DFT results

Ca2La4SrBaO10 (space group I422, No. 97)
functional: SevenNet-l3i5+D3(BJ) (machine-learned potential)
remark: without LO-TO splitting
top zone-centre optical mode: 619 1/cm

TaIrCu4 (space group F-43m)
functional: hybrid DFT (HSE06)
remark: without LO-TO splitting
top zone-centre optical mode: 389 1/cm

AlGaB3N5 (space group R3m, No. 160), under 20 GPa pressure
functional: PET-OMAD-S (machine-learned potential)
remark: without LO-TO splitting
top zone-centre optical mode: 1265 1/cm

AuBa2Si (space group R3m, No. 160)
functional: DFT (PBEsol)
remark: without LO-TO splitting
top zone-centre optical mode: 239 1/cm

NiGa (space group Cmcm), on the lattice of NbGa
functional: HISS
remark: without LO-TO splitting
top zone-centre optical mode: 158 1/cm

Pd2Ti (space group I4/mmm, No. 139), uniaxial strain ε = -2% along [001]
functional: MEAM (force field)
remark: without LO-TO splitting
top zone-centre optical mode: 283 1/cm

InAl3As3Bi (space group P3m1, No. 156)
functional: BEEF-vdW
remark: without LO-TO splitting
top zone-centre optical mode: 342 1/cm

InAl2P3 (space group Imm2), at 2 GPa
functional: DFT (r2SCAN)
remark: without LO-TO splitting
top zone-centre optical mode: 458 1/cm

AgLaSi (space group I4_1md, No. 109), under biaxial strain of +2.4% in the (001) plane
functional: hybrid DFT (HSE06)
remark: without LO-TO splitting
top zone-centre optical mode: 289 1/cm

barium hexafluoroiridate(IV) (space group R-3m, No. 166), under biaxial strain of +1.5% in the (11-20) plane
functional: SevenNet-l3i5 (machine-learned potential)
remark: without LO-TO splitting
top zone-centre optical mode: 572 1/cm

Zn3PdRh2 (space group P4/mmm, No. 123)
functional: DFT (PBEsol)
remark: without LO-TO splitting
top zone-centre optical mode: 231 1/cm

cubic perovskite calcium ferrate(IV), in the unit cell of SrFeO3
functional: DFT (r2SCAN)
remark: without LO-TO splitting
top zone-centre optical mode: 541 1/cm

In3AlAs3Bi (space group R3m, No. 160)
functional: DFT (r2SCAN)
remark: without LO-TO splitting
top zone-centre optical mode: 286 1/cm

α-copper indium diselenide
functional: DFT (r2SCAN)
remark: without LO-TO splitting
top zone-centre optical mode: 211 1/cm
measured: highest zone-centre phonon = 212 cm⁻¹ (unpolarised far-infrared reflectivity)

AlGaCu2O4 (space group P-6m2, No. 187)
functional: r2SCAN+D4
remark: without LO-TO splitting
top zone-centre optical mode: 852 1/cm

Al3GaN4 (space group R-3m, No. 166), uniaxial strain ε = -0.75% along [1-100]
functional: DFT (PBEsol)
remark: without LO-TO splitting
top zone-centre optical mode: 812 1/cm

Cd3Zn2STe4 (space group Cm), -3.6% biaxial strain in the (010) plane, other dimensions held
functional: PET-MAD-S 1.6 (machine-learned potential)
remark: without LO-TO splitting
top zone-centre optical mode: 314 1/cm

In3AuSb4 (space group I-42m)
functional: WC
remark: without LO-TO splitting
top zone-centre optical mode: 175 1/cm

Sr2CuInO3S (space group P4/nmm), +1.6% biaxial strain in the (001) plane, other dimensions held
functional: DFT (r2SCAN)
remark: without LO-TO splitting
top zone-centre optical mode: 605 1/cm

Mo3WSe4Te4 (space group P3m1, No. 156), shear strain of +1.12% between the [1-100] and [11-20] directions
functional: rVV10
remark: without LO-TO splitting
top zone-centre optical mode: 318 1/cm

Hg6S5Se (space group R3m, No. 160)
functional: DFT (PBEsol)
remark: without LO-TO splitting
top zone-centre optical mode: 281 1/cm

MoReS4 (space group Amm2, No. 38)
functional: r2SCAN+D3(BJ)
remark: without LO-TO splitting
top zone-centre optical mode: 419 1/cm

TaLaBa2O6 (space group C2/m, No. 12), under 5 GPa pressure
functional: PET-MAD-S 1.6 (machine-learned potential)
remark: without LO-TO splitting
top zone-centre optical mode: 797 1/cm

YRu6P4 (space group P-6m2)
functional: DFT (PBEsol)
remark: without LO-TO splitting
top zone-centre optical mode: 427 1/cm

Zn2BeCaS4 (space group P3m1, No. 156)
functional: hybrid DFT (HSE06)
remark: without LO-TO splitting
top zone-centre optical mode: 605 1/cm

Au2Cs3Br (space group Immm, No. 71), under 3 GPa pressure
functional: DFT (PBEsol)
remark: without LO-TO splitting
top zone-centre optical mode: 122 1/cm

AlSc3Si2 (space group Immm, No. 71)
functional: hybrid DFT (HSE06)
remark: without LO-TO splitting
top zone-centre optical mode: 378 1/cm

K2PBr5 (space group C2, No. 5)
functional: DFT (r2SCAN)
remark: without LO-TO splitting
top zone-centre optical mode: 344 1/cm

ZnCdCa2O4 (space group I-42m, No. 121)
functional: DFT (PBEsol)
remark: without LO-TO splitting
top zone-centre optical mode: 491 1/cm

PH2F3 (space group Cmcm, No. 63)
functional: PBEsol+D3
remark: without LO-TO splitting
top zone-centre optical mode: 2542 1/cm

AlGa2InP4 (space group P-42m, No. 111)
functional: DFT (PBEsol)
remark: without LO-TO splitting
top zone-centre optical mode: 420 1/cm

AlNi6Zr (space group P4/mmm, No. 123), under 8 GPa pressure
functional: MACE-MPA-0 (machine-learned potential)
remark: without LO-TO splitting
top zone-centre optical mode: 322 1/cm